First-principles data

- Sc2SnTe4 (C2/m): r2SCAN formation energy per atom -1.08 eV per atom
- OsIr3 (Pm-3m): r2SCAN formation energy per atom 0.03 eV per atom
- MgZn3O4 (Cm): r2SCAN calculated electronic band gap 1.81 eV; vs experiment: MgZn3O4 (alloy, P63mc): band gap 3.83 eV (film, optical absorption)
- Li<sub>2</sub>BaMg<sub>2</sub>Ge<sub>2</sub> (R-3m), (0001) surface: r²SCAN+rVV10 E<sub>vac</sub> − E<sub>F</sub> 1.65 eV